Simulation summary

r²SCAN+rVV10 predicts that O3-NaRhO2 (space group R-3m) has a volume per atom of 10.6 A^3/atom. Experiment gives it a volume of 10.75 Å³/atom (diffraction).
DFT-r2SCAN gives Ti3TaIn2C2 (space group P3m1) a volume per atom of 15.1 A^3/atom.